CdSnO2 [P4mm, no. 99] (0.5 GPa) was studied in rev-vdW-DF2 (remark: without LO-TO splitting), where its maximum zone-center phonon frequency (no LO-TO splitting) equals 467 cm-1.

Within PET-OMat-S (machine-learned potential), body-centered tetragonal Sn [I4/mmm, no. 139] is found to have a V/N of 27.8 A^3/atom. In the lab, Sn (I4/mmm) shows a volume of 29.51 Å³/atom (diffraction).

Within PBE+D3(BJ), ordered Ga1.5Al0.5O3 [R3, no. 146] ((0001)-plane biaxial strain: +3%) is found to have a calculated E_g^dir of 2.497 eV. Experimentally, Ga1.5Al0.5O3 (alloy, monoclinic beta, C2/m) has a band gap of 5.15 eV (film, XPS energy loss onset).

spinel CdIn2O4 [Fd-3m, no. 227] was studied in PBE0, where its calculated electronic band gap equals 3.07 eV.

Within DFT (PBEsol), TiCr3N4 [Pm-3m] (remark: not the ground state) is found to have a N(E) within ~0.2 eV of E_F of 0.752 states/eV per atom, a spin polarization near the Fermi level of 51.49 %, a G_Hill of 158.3 GPa, an aggregate Young's modulus Y (VRH) of 397.2 GPa, a c12 of 126.0 GPa and a c44 of 128.5 GPa.

PbCO3 [R3m, no. 160] was studied in DFT (PBE), where its calculated electronic band gap equals 3.26 eV. In the lab, PbCO3 (Pnma) shows a band gap of 4.4 eV.

Al2Co [P4/mmm, no. 123] was studied in optB86b-vdW, where its formation energy from the elements equals -0.43 eV atom⁻¹.

Ca3V2O8 [C2/m, no. 12] was studied in PBE+U, where its magnetization M equals 0.00 μ_B/atom.

Within DFT (PBE), MnFeCo6 [P4/mmm, no. 123] is found to have a N(E) within ~0.2 eV of E_F of 1.454 states/eV per atom, a spin polarization near the Fermi level of 39.13 % and a largest on-site spin moment of 2.176 μ_B.

HfTaN [Pm] (Pm order with 50% unlike pairs) was studied in DFT-LDA, where its N(E) within ~0.4 eV of E_F equals 0.378 states/eV per atom.

Within DFT (PBE), ordered Hf0.5Zr0.5O2 [Cmmm, no. 65] ([100], [010] shear strain component = +4.5%) is found to have a strain-induced change in total energy of 3.245 meV per atom and a τ of 1.779 GPa.

SrFe4Sb12 [Im-3] was studied in DFT (PBE), where its V/N equals 23.1 A^3/atom.

h-TiAl2 (uniaxial [001] strain of +2.25%) was studied in MEAM (force field) (remark: without LO-TO splitting), where its maximum zone-center phonon frequency (no LO-TO splitting) equals 367 cm-1.

Within PBE0@PBE, LiSrZrNbO6 [F-43m] is found to have a calculated E_g^dir of 5.015 eV.

Within DFT-LDA, CuSbPCl [P3m1] (remark: doubtful) is found to have an electron effective mass of 0.45 m₀.

PtPdGeSi [Pm, no. 6] was studied in PET-OMat-S (machine-learned potential), where its G_Hill equals 50.36 GPa, its aggregate Young's modulus Y (VRH) equals 134.9 GPa, its Hill-averaged Poisson ratio equals 0.340, its polycrystalline longitudinal elastic wave velocity v_l equals 4.459 km/s, its shear sound speed (polycrystalline) equals 2.198 km/s and its Debye temperature from elastic constants equals 291.4 K.